DFT results

compound; symmetry; system; measured; theory; remark; result
Cr4GeC2As(11-20); P-6m2, No. 187; 7.3 Å film; -; PBEsol; -; WF 4.6 eV
NbMoSe4; C2/m, No. 12; -; -; r2SCAN+D3(BJ); -; mean interlayer distance 6.408 angstrom
Zr6TiBi2; P-62m, No. 189; -; -; PET-OMAD-S (machine-learned potential); -; "Voigt–Reuss–Hill shear modulus 37.59 GPa; VRH Young's modulus 99.36 GPa; c11 145.9 GPa; c12 79.51 GPa; c13 74.40 GPa; c33 103.6 GPa"
TiTa2Ru6Al3; P-3m1, No. 164; -; -; LDA; -; N(E) within ~0.4 eV of E_F 0.481 states/eV per atom
Mn2CoAl3; P4/mmm, No. 123; -; -; PBEsol+DMFT; -; "maximum long-time d-shell magnetic moment in the paramagnetic phase 2.505 Bohr magnetons; maximum equal-time d-shell moment 2.931 Bohr magnetons"
In3AlN2P2; Pmm2, No. 25; -; -; PBEsol; -; N(E) within ~0.4 eV of E_F 0.097 states/eV per atom
Co2V2O7; C2/m; (010) surface, 8.5 Å film; -; r2SCAN+rVV10; -; ionization potential (IP) 5.9 eV
Ti2MoGe2Si4; C222, No. 21; -; -; HSE06; -; calculated energy band gap 0.0 eV
Ga7Te10; R32, No. 155; -; formation enthalpy -958 kJ/mol (relying on a tabulated enthalpy of Ga₂Te₃, at 298 K, by the electromotive force method); LDA; doubtful: it includes the strain energy of another functional's geometry; ΔH_f -0.2 eV per atom
Pt3Pd2Zn4(10-11); P-3m1, No. 164; 10.1 Å film; -; r2SCAN+rVV10+SOC; doubtful: it includes the strain energy of another functional's geometry; surface energy γ 1.9 J/m^2
ordered InSe0.5S0.5; Pmn21, No. 31; isolated sheet, 1 layer; -; r2SCAN+D3(BJ); -; energy of cleavage 0.3 J/m^2
ScBiO3; R-3; neutral Sc vacancy, 30-atom cell; -; PBEsol; doubtful; "net spin magnetisation per cell 0.440 Bohr magnetons; maximum local spin moment 0.070 Bohr magnetons"
Mg2RhNiSb2(010); Ibam, No. 72; 12.4 Å film; -; r²SCAN; -; N(E) within ~0.2 eV of E_F 0.631 states/eV per atom
In7P3As4; Imm2, No. 44; -; -; LDA; -; calculated electronic gap between occupied and empty levels 0.000 eV
LaCo4Si; Cmmm, No. 65; -; -; PBEsol+DMFT; -; "maximum long-time d-shell magnetic moment in the paramagnetic phase 0.586 Bohr magnetons; maximum equal-time d-shell moment 1.493 Bohr magnetons; mass enhancement m*/m 1.923"
Nb2Sn3S6Se4; Cm, No. 8; isolated sheet, 2 layers; -; MS2; doubtful: the gap is so narrow that the bands may be crossed or inverted; calculated direct band gap 0.315 eV
Ba3In2As3P; Cm, No. 8; -; -; HSE06; -; mixing enthalpy with respect to C2/m Ba3In2As4 and C2/m Ba3In2P4 12.68 meV/atom
Ag2BiSbO2S2; Imma, No. 74; -; -; OFR2; doubtful; orientationally averaged effective hole mass (harmonic average) 0.454 m₀
PtAl2In2Ga; P-4m2, No. 115; -; -; PBEsol; -; "N(E) within ~0.4 eV of E_F 0.304 states/eV per atom; Voigt–Reuss–Hill shear modulus 24.03 GPa; VRH Young's modulus 65.54 GPa; mixing enthalpy with respect to P4/mmm PtAl4Ga and P4/mmm PtIn4Ga 61.75 meV/atom; Poisson's ratio (Voigt–Reuss–Hill average) 0.364; longitudinal sound speed in the polycrystalline material 3.867 km/s"
Cs2SnBr4I2(100); I4/mmm, No. 139; 11.9 Å film; -; AM05; doubtful: it includes the strain energy of another functional's geometry; surface energy γ 0.1 J/m^2
BaNb6ZnO9; Pmm2, No. 25; middle pair; -; HSE12s; doubtful: it includes the strain energy of another functional's geometry; pair binding energy (negative = bound) 0.057 eV
ullmannite-type IrBiSe(001); -; 12.6 Å film; -; mTASK; -; electron affinity (EA) 3.9 eV
Ba4Sr8MgIn3; I4mm, No. 107; -; -; PET-OMat-S (machine-learned potential); -; ΔH_f -0.2 eV per atom
MgHf5Ir6; Immm; (001) surface, 19.6 Å film; -; PET-OMat-S (machine-learned potential); -; surface energy γ 1.8 J/m^2
Ti6CON; P42nm, No. 102; -; -; MACE-MPA-0 (machine-learned potential); doubtful: the cell and its end members may not have kept one structure; mixing enthalpy with respect to P42/mnm Ti6C2N and P42/mnm Ti6O2N -14.31 meV/atom
ScRh3B4; P63/m, No. 176; Y substitutional on Sc, 1 in 4; -; HISS; -; N(E) within ~0.4 eV of E_F 0.123 states/eV per atom
ScBiSe3(100); P21/m, No. 11; 13.0 Å film; -; BEEF-vdW; -; calculated direct band gap 1.048 eV
Hf4RhPd3; Pm; -; -; r²SCAN; -; "a-axis lattice constant 5.409 angstrom; cell parameter along the b axis 4.402 angstrom; unit-cell parameter c 6.142 angstrom"
Zr3Re8Al; P3m1, No. 156; -; -; MACE-MPA-0 (machine-learned potential); -; mean atomic volume 17 Å³ per atom
ordered ScTe0.5S0.5; R3m, No. 160; neutral Te vacancy, 28-atom cell; -; r²SCAN; -; "mean radial shift ⟨Δr⟩ of the defect's first neighbours (negative if inward) 0.004 angstrom; largest host-atom relaxation distance 0.138 angstrom"
HfSn4S6Se4; P3m1, No. 156; neutral S vacancy (site 4 of 6), 45-atom cell, from the pure elements; -; HSE06+D3(BJ); doubtful: it includes the strain energy of another functional's geometry; ΔE_f 1.9 eV
Rh3Co; P63/mmc; neutral Rh vacancy, 24-atom cell; -; r²SCAN; -; "mean radial shift ⟨Δr⟩ of the defect's first neighbours (negative if inward) -0.033 angstrom; largest host-atom relaxation distance 0.055 angstrom"